Calculated properties

Calculations on KLaBe3O5 (#150) with HSE06 hybrid DFT yield a calculated Eg^dir of 1.72 eV. With HSE06 hybrid DFT, we obtain for InGeI3 (#33) a calculated Eg^dir of 2.15 eV. Calculations on CaY2Te4 (#227) with HSE06 hybrid DFT yield a calculated Eg^dir of 2.35 eV. With HSE06 hybrid DFT, we obtain for Tl2SrXeS2 (#166) a calculated Eg^dir of 2.88 eV. With HSE06 hybrid DFT, we obtain for MgSb2Se4 (#227) a calculated Eg^dir of 1.83 eV. Calculations on In3SnBr5 (#11) with r2SCAN+rVV10 yield a calculated Eg^dir of 1.53 eV. With HSE06 hybrid DFT, we obtain for NaYNH (P4/mmm) a calculated Eg^dir of 2.09 eV and a density of 3.78 g/cm3. Calculations on CaBe2As2 (P-3m1) with HSE06 hybrid DFT yield a calculated Eg^dir of 2.10 eV. Calculations on Y2O2(CO3) (#63) with HSE06 hybrid DFT yield a calculated Eg^dir of 6.03 eV. With HSE06 hybrid DFT, we obtain for Ca2AsI (#166) a calculated Eg^dir of 2.57 eV. Calculations on HgCd2Cl6 (#2) with HSE06 hybrid DFT yield a calculated Eg^dir of 4.07 eV. With HSE06 hybrid DFT, we obtain for MgAl2S4 (#227) a calculated Eg^dir of 3.54 eV. In experiments on MgAl2S4 (Pnma), the band gap is 4.33 eV (single crystal, 13 K, optical absorption). With HSE06 hybrid DFT, we obtain for MgBeSe2 (#33) a calculated Eg^dir of 4.16 eV. With HSE06 hybrid DFT, we obtain for CaZn(CO3)2 (R-3) a calculated Eg^dir of 7.12 eV. Calculations on NiAs-type BaO (P63/mmc) with r2SCAN meta-GGA yield a calculated Eg^dir of 2.97 eV. In the lab, BaO (NaCl type, Fm-3m) shows a smallest direct gap of 3.98 eV (single crystal, 2 K, direct gap at X point). With r2SCAN meta-GGA, we obtain for layered perovskite NaYTiO4 (#57) a calculated Eg^dir of 2.96 eV. With r2SCAN meta-GGA, we obtain for Ca4SiN4 (#218) (non-spin-polarized) a calculated Eg^dir of 2.98 eV. With HSE06 hybrid DFT, we obtain for PbHfS3 (#62) a calculated Eg^dir of 2.03 eV. With HSE06 hybrid DFT, we obtain for K3LuSi2O7 (#194) a calculated Eg^dir of 5.21 eV. With r2SCAN meta-GGA, we obtain for Cs3Rb4GdO5 (#1) a calculated Eg^dir of 2.00 eV. With HSE06 hybrid DFT, we obtain for ThGeF8 (#125) a calculated Eg^dir of 5.07 eV. With HSE06 hybrid DFT, we obtain for K2PtCl6-type Rb2TeCl6 a calculated Eg^dir of 3.45 eV. With HSE06 hybrid DFT, we obtain for CsTlGe2Cl6 (#146) a calculated Eg^dir of 3.77 eV. With HSE06 hybrid DFT, we obtain for PbICl (#129) a calculated Eg^dir of 3.50 eV. Calculations on Th5O6Se4 (#139) with HSE06 hybrid DFT yield a calculated Eg^dir of 1.77 eV. With r2SCAN+rVV10, we obtain for ZnGaAsI (#164) a calculated Eg^dir of 1.31 eV. Calculations on PbHfO4 (#65) with HSE06 hybrid DFT yield a calculated Eg^dir of 2.56 eV. With HSE06 hybrid DFT, we obtain for LiPbF3 (#221) a calculated Eg^dir of 5.27 eV. With HSE06 hybrid DFT, we obtain for Li3CuO2 (#72) a calculated Eg^dir of 3.22 eV. With HSE06 hybrid DFT, we obtain for hexagonal GaS a calculated Eg^dir of 2.61 eV. Measurements on it find a smallest direct gap of 2.8 eV (298 K, approximate one-photon absorption edge). Calculations on Ba3AlSnF5 (#160) with r2SCAN meta-GGA yield a calculated Eg^dir of 1.14 eV. Calculations on NaZnAsO4 (#173) with HSE06+D3 yield a calculated Eg^dir of 5.14 eV and a density of 3.98 g/cm3.